Simulation summary

| formula | symmetry | case | functional | remark | result | lab value |
|---|---|---|---|---|---|---|
| B2NP | Pmn21 | - | PET-OMAD-S (machine-learned potential) | - | lowest optical phonon at the zone centre (negative if imaginary) 230.9 cm⁻¹ | - |
| IrAuSn₄ | P4/mmm | - | r²SCAN | - | resistivity from phonons at 300 K (in the basal plane) 22.00 μΩ cm; resistivity from phonons at 300 K (along c) 17.23 μΩ cm; electron-phonon coupling constant λ 0.443; electrons' mean free path at 300 K 8.970 nm | - |
| stannite Cu₂HgSnS₄ | - | +2% [110] uniaxial strain | PBEsol | - | energy relative to the unstrained cell 1.907 meV/atom; uniaxial stress, positive in tension 1.478 GPa | - |
| BeCN₂ | I-4m2 | -1% [001] uniaxial strain | PET-OMat-S (machine-learned potential) | - | lowest optical phonon at the zone centre (negative if imaginary) 359.6 cm⁻¹ | - |
| Hf₃Fe₂Ni | P4/mmm | +1% [100] uniaxial strain | PBEsol | - | volume 15.1 Å³ per atom | - |
| Ba2V3O9 | P21 | +0.75% uniaxial strain along [001] | r2SCAN+D3(BJ)-ATM | - | largest spin moment on one atom 0.768 μB; energy relative to the unstrained cell 0.221 meV/atom; uniaxial stress, positive in tension 0.650 GPa | - |
| Ga3Al3P2Sb4 | P3m1 | - | PBEsol | - | elastic constant C44 26.41 GPa; Poisson's ratio (Hill average) 0.271; Vickers hardness (empirical estimate) 4.858 GPa; longitudinal speed of sound in a polycrystal 4.772 km/s; transverse speed of sound in a polycrystal 2.675 km/s; elastic Debye temperature 299.9 K | - |
| MgGa₂HfO₆ | R3 | +1.2% [11-20] uniaxial strain | r²SCAN | - | lowest optical phonon at the zone centre (negative if imaginary) 142.9 cm⁻¹; mean electronic relative permittivity 3.945; long-wavelength refractive index (mean over directions) 1.986 | - |
| HfSnS4 | P3m1 | - | HSE06+D3(BJ) | - | calculated band gap 2.03 eV | - |
| Co4Ni2AlIn5 | I4/mmm | - | r²SCAN | without LO-TO splitting | highest zone-center phonon frequency 288 cm⁻¹ | - |
| Na₄BaSb₂ | R-3m | - | PBEsol | - | formation energy -0.60 eV per atom | - |
| LaYO₃ | Imma | - | HSE06 | - | volume 15.4 Å³ per atom | - |
| CS2 | R-3c | - | HSE06+D3(BJ) | without LO-TO splitting | highest zone-center phonon frequency 1595 cm⁻¹ | CS2 (Cmce): highest zone-centre phonon 1530 cm⁻¹ (ATR infrared) |
| CaMgH₂N₂ | Pnnm | - | SOGGA | doubtful: the cell and its end members may not have kept one structure | energy of mixing from MgHN and CaHN in the Ama2 structure 65.79 meV/atom | - |
| LaZn₃Al | I4mm | - | GAM | without LO-TO splitting | highest zone-center phonon frequency 322 cm⁻¹ | - |
| KInSe | Cmcm | - | r²SCAN | - | formation energy -0.68 eV per atom | - |
| ordered PbSi₀.₂₅Ge₀.₇₅ | R3m | - | HSE06 | - | lowest optical phonon at the zone centre (negative if imaginary) 10.07 cm⁻¹ | - |
| GaAl₂PBi₂ | Imm2 | - | r²SCAN | - | formation energy -0.15 eV per atom | - |
| CsBe₄P₂As | P4/mmm | - | B3LYP | - | calculated band gap 1.74 eV | - |
| Mg₃ZnSeTe₃ | R3m | - | r²SCAN | without LO-TO splitting | highest zone-center phonon frequency 308 cm⁻¹ | - |
| Mn₂Fe₂PdCo | P2/m | - | r²SCAN | - | mean distance from the Co site to its 12 nearest neighbours 2.653 Å | - |
| GaAl2InPAs3 | Pm | - | LDA | - | energy of mixing from GaAl3PAs3 and GaIn3PAs3 in the Pmm2 structure 4.807 meV/atom | - |
| CrNbHfN₃ | Imm2 | - | r²SCAN | - | calculated band gap 0.00 eV | - |
| K₃Sr₃P₂Sb | P-62m | - | PET-OMAD-S (machine-learned potential) | - | shear modulus (Hill average) 6.58 GPa; Young's modulus (Hill average) 18.42 GPa; elastic constant C11 41.90 GPa; elastic constant C12 39.98 GPa; elastic constant C13 14.03 GPa; elastic constant C33 54.60 GPa | - |